Sc3MgGa2 in P4/mmm by DFT (PBEsol) (remark: without LO-TO splitting) => maximum zone-center phonon frequency (no LO-TO splitting) 270 1/cm
TiGeO4 in P21/c by DFT (PBEsol) (remark: without LO-TO splitting) => maximum zone-center phonon frequency (no LO-TO splitting) 795 1/cm
Sc<sub>2</sub>SbBi in P6<sub>3</sub>/mmc, +1% (0001) biaxial strain by SevenNet-l3i5 (machine-learned potential) (remark: without LO-TO splitting) => maximum zone-center phonon frequency (no LO-TO splitting) 201 1/cm
SnSi<sub>3</sub> in R-3m, (0001) biaxial strain, ε<sub>∥</sub> = +3%, ε<sub>⊥</sub> = 0 by r2SCAN meta-GGA (remark: without LO-TO splitting) => maximum zone-center phonon frequency (no LO-TO splitting) 473 1/cm
AlWSe<sub>4</sub> in C2/m by HSE06 hybrid DFT (remark: without LO-TO splitting) => maximum zone-center phonon frequency (no LO-TO splitting) 340 1/cm
Sc2AlIn in Fm-3m by AM05 (remark: without LO-TO splitting) => maximum zone-center phonon frequency (no LO-TO splitting) 256 1/cm
Ca2BiSbO6 in C2/m by DFT-LDA (remark: without LO-TO splitting) => maximum zone-center phonon frequency (no LO-TO splitting) 652 1/cm
L12 Pt<sub>3</sub>Zn in Pm-3m by r2SCAN meta-GGA (remark: without LO-TO splitting) => maximum zone-center phonon frequency (no LO-TO splitting) 194 1/cm
cinnabar-type HgSe, +3% (11-20) biaxial strain by DFT-LDA (remark: without LO-TO splitting) => maximum zone-center phonon frequency (no LO-TO splitting) 208 1/cm; vs measured: unstrained HgSe (F-43m): highest zone-centre phonon = 133 cm⁻¹ (90 K, Raman scattering)
FeN<sub>2</sub> in Pnnm, keeping the RuN<sub>2</sub> lattice by SevenNet-l3i5 (machine-learned potential) (remark: without LO-TO splitting) => maximum zone-center phonon frequency (no LO-TO splitting) 1294 1/cm
CsRb2P in Fm-3m by r2SCAN meta-GGA (remark: without LO-TO splitting) => maximum zone-center phonon frequency (no LO-TO splitting) 109 1/cm
L12 ZrRh3 in Pm-3m, +3.6% biaxial strain in the (111) plane, other dimensions held by r2SCAN meta-GGA (remark: without LO-TO splitting) => maximum zone-center phonon frequency (no LO-TO splitting) 183 1/cm
perovskite TaKO<sub>3</sub>, initial structure: P4mm by DFT-LDA (remark: without LO-TO splitting) => maximum zone-center phonon frequency (no LO-TO splitting) 564 1/cm; vs measured: highest zone-centre phonon = 543 cm⁻¹ (powder, 300 K, infrared reflectivity)
AuFeF<sub>6</sub> in R-3, -1.6% (10-10) biaxial strain by DFT (PBEsol) (remark: without LO-TO splitting) => maximum zone-center phonon frequency (no LO-TO splitting) 510 1/cm
Hf<sub>2</sub>CSn MAX phase in P6<sub>3</sub>/mmc, sheared by +2.25% between the [1-100] and [0001] axes by r2SCAN meta-GGA (remark: without LO-TO splitting) => maximum zone-center phonon frequency (no LO-TO splitting) 588 1/cm
Sr<sub>4</sub>SbBiO in I4mm by SevenNet-0 (machine-learned potential) (remark: without LO-TO splitting) => maximum zone-center phonon frequency (no LO-TO splitting) 264 1/cm
Zn<sub>2</sub>SeTe in P3m1, at 0.5 GPa by PET-MAD-S 1.6 (machine-learned potential) (remark: without LO-TO splitting) => maximum zone-center phonon frequency (no LO-TO splitting) 237 1/cm
CdZn<sub>3</sub>Be<sub>2</sub>Se<sub>2</sub>Te<sub>4</sub> in C2, uniaxially strained by -2% along [100] by PET-OMat-S (machine-learned potential) (remark: without LO-TO splitting) => maximum zone-center phonon frequency (no LO-TO splitting) 456 1/cm
Ga<sub>2</sub>Ru<sub>2</sub>Ge in P-3m1 by DFT (PBEsol) (remark: without LO-TO splitting) => maximum zone-center phonon frequency (no LO-TO splitting) 261 1/cm
tetragonal GeP in I4mm by DFT (PBEsol) (remark: without LO-TO splitting) => maximum zone-center phonon frequency (no LO-TO splitting) 317 1/cm; vs measured: GeP (C2/m): highest zone-centre phonon = 375 cm⁻¹ (single crystal, polarised Raman)
hexagonal GeSb<sub>4</sub>Te<sub>7</sub> in P-3m1, uniaxially strained by +2.4% along [1-100] by rVV10 (remark: without LO-TO splitting) => maximum zone-center phonon frequency (no LO-TO splitting) 155 1/cm
Hg3SSeTe in No. 8 by DFT (PBEsol) (remark: without LO-TO splitting) => maximum zone-center phonon frequency (no LO-TO splitting) 246 1/cm
Bi<sub>2</sub>AlGa in R3m by SevenNet-l3i5 (machine-learned potential) (remark: without LO-TO splitting) => maximum zone-center phonon frequency (no LO-TO splitting) 193 1/cm
PbZrSrO<sub>5</sub> in P-1 by r2SCAN meta-GGA (remark: without LO-TO splitting) => maximum zone-center phonon frequency (no LO-TO splitting) 758 1/cm
Ga<sub>2</sub>Ca<sub>2</sub>Se<sub>5</sub> in P-3m1 by rev-vdW-DF2 (remark: without LO-TO splitting) => maximum zone-center phonon frequency (no LO-TO splitting) 310 1/cm
AgSO<sub>4</sub> in P-1, -1.5% (010) biaxial strain by PET-OMAD-S (machine-learned potential) (remark: without LO-TO splitting) => maximum zone-center phonon frequency (no LO-TO splitting) 1067 1/cm; vs measured: unstrained AgSO4 (beta, monoclinic CuSO4-related, P21/c): highest zone-centre phonon = 1184 cm⁻¹ (powder, Raman spectroscopy)
Au<sub>2</sub>Nb<sub>3</sub> in I4/mmm, uniaxial [100] strain of +3%, laterally clamped by DFT (PBEsol) (remark: without LO-TO splitting) => maximum zone-center phonon frequency (no LO-TO splitting) 238 1/cm
LuNaCs<sub>2</sub>I<sub>6</sub> in Fm-3m by PET-MAD-S 1.6+D3(BJ) (machine-learned potential) (remark: without LO-TO splitting) => maximum zone-center phonon frequency (no LO-TO splitting) 160 1/cm
hcp Fe, sheared by +0.75% between the [0001] and [1-100] axes by HSE06 hybrid DFT (remark: without LO-TO splitting) => maximum zone-center phonon frequency (no LO-TO splitting) 343 1/cm
Cd<sub>4</sub>Se<sub>3</sub>Te in Pmm2 by r2SCAN meta-GGA (remark: without LO-TO splitting) => maximum zone-center phonon frequency (no LO-TO splitting) 183 1/cm
AgRu<sub>3</sub>NbTi in Amm2 by r2SCAN meta-GGA (remark: without LO-TO splitting) => maximum zone-center phonon frequency (no LO-TO splitting) 267 1/cm
Y<sub>3</sub>ZnN in Pmmm by PET-OMat-S (machine-learned potential) (remark: without LO-TO splitting) => maximum zone-center phonon frequency (no LO-TO splitting) 414 1/cm